Calculated properties

DFT-r2SCAN predicts that Bi substituting for Sb in HgSb2 [P-3m1] (16.7% Bi) has a near-Fermi-level density of states (DOS, window half-width ≈ 0.4 eV) of 0.326 states/eV per atom.
WC gives Al12Mn [Im-3] a near-Fermi-level density of states (DOS, window half-width ≈ 0.4 eV) of 0.302 states/eV per atom.
DFT-PBEsol predicts that V substituting for Pt in CuPtF6 [R-3] (1 in 4) has a near-Fermi-level density of states (DOS, window half-width ≈ 0.4 eV) of 0.336 states/eV per atom, a degree of spin polarisation around E_F of -83.74 %, a M_tot per cell of 3 μB and a maximum atom-resolved spin moment of 0.635 μB.
DFT-PBEsol predicts that As4B7GaIn4P8 [Fmm2] has a near-Fermi-level density of states (DOS, window half-width ≈ 0.4 eV) of 0.083 states/eV per atom and an E_mix (ref. Ga2InP2As and B2InP2As, both Pmm2) of 27.85 meV/atom.
DFT-r2SCAN predicts that a neutral vacancy on the scandium sublattice (V(Sc)) in Sc2SeTe [P-6m2] (36-atom supercell) has a near-Fermi-level density of states (DOS, window half-width ≈ 0.4 eV) of 0.652 states/eV per atom.
DFT-PBEsol gives a neutral H interstitial in PtPd5 [C2/m] (36-atom cell) a near-Fermi-level density of states (DOS, window half-width ≈ 0.4 eV) of 1.623 states/eV per atom.
DFT-r2SCAN gives VMoSi2Ge2 [Aem2] a near-Fermi-level density of states (DOS, window half-width ≈ 0.4 eV) of 0.323 states/eV per atom, a Voigt–Reuss–Hill shear modulus of 147.3 GPa, an E_Hill of 346.8 GPa, an E_mix (ref. VMoGe4 and VMoSi4, both Cmme) of 31.39 meV/atom, a VRH Poisson's ratio of 0.177 and a polycrystalline longitudinal sound velocity of 7.349 km/s.
HISS gives cadmium on the iron site (Cd(Fe)) in Heusler Co2FeSi (substitution level 1/8) a near-Fermi-level density of states (DOS, window half-width ≈ 0.4 eV) of 0.144 states/eV per atom, a degree of spin polarisation around E_F of 48.74 %, a M_tot per cell of 42 μB and a maximum atom-resolved spin moment of 3.328 μB.
DFT-r2SCAN predicts that a neutral native yttrium interstitial (Y(i)) in PTeY2 [R-3m] (28-atom supercell) has a near-Fermi-level density of states (DOS, window half-width ≈ 0.4 eV) of 0.390 states/eV per atom.
r²SCAN+rVV10 gives GeHf2NbSi2Zr3 [Amm2] a near-Fermi-level density of states (DOS, window half-width ≈ 0.4 eV) of 0.404 states/eV per atom.
DFT-HSE06 predicts that silicon on the aluminum site (Si(Al)) in Al2GaY [P4/mmm] (substitution level 1/16) has a near-Fermi-level density of states (DOS, window half-width ≈ 0.4 eV) of 0.303 states/eV per atom.
DFT (LDA) predicts that a neutral vacancy on the sulfur sublattice (V(S)) (next to 1 W and 2 Zr) in MoS8WZr2 [Pmm2] (24-atom supercell) has a near-Fermi-level density of states (DOS, window half-width ≈ 0.4 eV) of 0.499 states/eV per atom.
DFT-PBEsol gives Ga2LaSc [P4/mmm] a near-Fermi-level density of states (DOS, window half-width ≈ 0.4 eV) of 0.624 states/eV per atom.
GFN1-xTB (tight binding) predicts that a neutral vacancy on the niobium sublattice (V(Nb)) in NbS3SeW [Pm] (36-atom supercell) has a near-Fermi-level density of states (DOS, window half-width ≈ 0.4 eV) of 0.551 states/eV per atom.
HSE06+D3(BJ) gives a neutral native indium interstitial (In(i)) in In2Sb2SeTe5 [Cm] (30-atom supercell) a near-Fermi-level density of states (DOS, window half-width ≈ 0.4 eV) of 0.255 states/eV per atom.
DFT-PBEsol predicts that a neutral native aluminum interstitial (Al(i)) in Al4CuIr3La2 [C222] (30-atom supercell) has a near-Fermi-level density of states (DOS, window half-width ≈ 0.4 eV) of 0.622 states/eV per atom.
optB88-vdW gives Sn substituting for Al in Ti2AlC MAX phase [P63/mmc] (12.5% Sn) a near-Fermi-level density of states (DOS, window half-width ≈ 0.4 eV) of 0.399 states/eV per atom.
r²SCAN+SOC predicts that a neutral S interstitial in Sc4PSe2S [P2/m] (32-atom cell) has a near-Fermi-level density of states (DOS, window half-width ≈ 0.4 eV) of 0.413 states/eV per atom.
DFT-r2SCAN predicts that LaPtSn2 [P21/m] has a near-Fermi-level density of states (DOS, window half-width ≈ 0.4 eV) of 0.356 states/eV per atom.
GAM predicts that strontium on the barium site (Sr(Ba)) in Ba3MnN3 [P63/m] (substitution level 1/12) has a near-Fermi-level density of states (DOS, window half-width ≈ 0.4 eV) of 0.439 states/eV per atom, a degree of spin polarisation around E_F of 59.61 % and a maximum atom-resolved spin moment of 1.280 μB.
r²SCAN+rVV10 predicts that a neutral Sc vacancy in Sc2ZrCoCu2Al3 [Amm2] (36-atom cell) has a near-Fermi-level density of states (DOS, window half-width ≈ 0.4 eV) of 0.779 states/eV per atom.
DFT-HSE06 predicts that aluminum on the zinc site (Al(Zn)) (next to 2 Zn) in GaSr3Zn3 [P-1] (substitution level 1/12) has a near-Fermi-level density of states (DOS, window half-width ≈ 0.4 eV) of 0.534 states/eV per atom.
DFT-PBEsol predicts that a neutral C vacancy in Mn4AuC2As [P-6m2] (32-atom cell) has a near-Fermi-level density of states (DOS, window half-width ≈ 0.4 eV) of 0.602 states/eV per atom, a degree of spin polarisation around E_F of -13.73 %, a M_tot per cell of 34.46 μB and a maximum atom-resolved spin moment of 2.647 μB.
r²SCAN+D3(BJ) gives a neutral vacancy on the sulfur sublattice (V(S)) (next to 2 Sn and 1 Ti) in PtS8Sn2Ti [P2/m] (24-atom supercell) a near-Fermi-level density of states (DOS, window half-width ≈ 0.4 eV) of 0.132 states/eV per atom.
N12 predicts that As4Ca2Mn3Ni [P-4m2] (remark: doubtful) has a near-Fermi-level density of states (DOS, window half-width ≈ 0.4 eV) of 0.916 states/eV per atom.
optB86b-vdW predicts that Hg substituting for Mg in MgRh2Si [P4/mmm] (1 in 8) has a near-Fermi-level density of states (DOS, window half-width ≈ 0.4 eV) of 0.310 states/eV per atom.
DFT-HSE06 gives L10 CoPt [P4/mmm] a near-Fermi-level density of states (DOS, window half-width ≈ 0.4 eV) of 0.368 states/eV per atom, a degree of spin polarisation around E_F of -39.06 % and a maximum atom-resolved spin moment of 2.454 μB. In the lab, it shows an ordered moment of 1.7 μB (for Co, on a powder).
rev-vdW-DF2 gives La3Rh18Ga2Si10 [C2] (close pair) a near-Fermi-level density of states (DOS, window half-width ≈ 0.4 eV) of 0.390 states/eV per atom.
DFT-PBEsol predicts that a neutral hafnium antisite on the yttrium site (Hf(Y)) in HfN3Y2 [I4/mmm] (30-atom supercell) has a near-Fermi-level density of states (DOS, window half-width ≈ 0.4 eV) of 0.194 states/eV per atom.
DFT (LDA) predicts that Al3CuGe2Zr3 [P-62m] has a near-Fermi-level density of states (DOS, window half-width ≈ 0.4 eV) of 0.381 states/eV per atom.
HSEsol predicts that cadmium on the zinc site (Cd(Zn)) (next to 6 Ag and 4 Zn) in Ag7SrZn5 [C2] (substitution level 1/10) has a near-Fermi-level density of states (DOS, window half-width ≈ 0.4 eV) of 0.299 states/eV per atom.
DFT-HSE06 gives Co2Fe5Ni [Pm] a near-Fermi-level density of states (DOS, window half-width ≈ 0.4 eV) of 0.352 states/eV per atom, a degree of spin polarisation around E_F of -37.29 % and a maximum atom-resolved spin moment of 3.110 μB.